Formula & Symmetry & Functional & Calculated energy gap [eV] & experimental value \\
\hline
Cs2Hg2CdTe3S & C2/m & DFT-HSE06 & 2.19 & - \\
As2SeTe2 & P2_1/c & DFT-HSE06 & 0.94 & As2SeTe2 (amorphous): optical gap = 0.89 eV (optical absorption edge) \\
As4Cd4Si & P-42_1c & r²SCAN+rVV10 & 0.15 & - \\
CsF3Kr & Cmmm & DFT-r2SCAN & 0.79 & - \\
Ag2S2SnTe & Imm2 & DFT-HSE06 & 0.94 & - \\
MgOsSe4 & Pna2_1 & DFT-HSE06 & 0.80 & - \\
As4Ge5P25 & P-1 & DFT-HSE06 & 0.84 & - \\
Cs2Se3V & C2/m & DFT-HSE06 & 2.32 & - \\
Ge4N7Nb & F-43m & DFT-HSE06 & 2.24 & - \\
As2PtRb2 & Cmcm & r²SCAN+rVV10 & 0.58 & - \\
Ge2PtRb6S8 & P-1 & DFT-HSE06 & 3.34 & - \\
cubic SeSn & P2_13 & DFT-r2SCAN & 1.37 & SeSn (cubic pi-SnS type, 64 atoms per cell, P213): band gap = 1.28 eV (nanostructure, UV-vis-NIR absorption) \\
zinc-blende InN & - & DFT-r2SCAN & 0.00 & band gap = 0.61 eV (zincblende, direct) \\
Hf2O6Ti & C2/c & G0W0 with spin-orbit coupling & 5.26 & - \\
BeFeGe & I4mm & DFT-HSE06 & 1.25 & - \\
Ga2HgO4 & Fd-3m & DFT-HSE06 & 2.18 & - \\
NaNbO2 & P6_3/mmc & r²SCANh & 2.29 & - \\
GaO6SbSn & P4_2nm & DD-r²SCANH with spin-orbit coupling & 4.19 & - \\
AsCdSb & I2_12_12_1 & r²SCANh & 0.63 & - \\
F8Li2OSeTa2 & P4/n & r²SCANh & 3.98 & - \\
Ni9MnTi6O24 & R3 & r²SCANh & 1.96 & - \\
AsGeSi2 & P-3m1 & DFT-HSE06 & 0.77 & - \\
La3Tl & Pm-3m & r²SCAN+rVV10 & 0.00 & band gap = 0 eV (L1_2, AuCu3 type, a metal, no gap) \\
wurtzite ZnTe & P63mc & HSE06+D3 & 2.45 & ZnTe (P63mc): band gap = 2.3 eV (nanostructure, micro-photoluminescence of single nanowires at room temperature) \\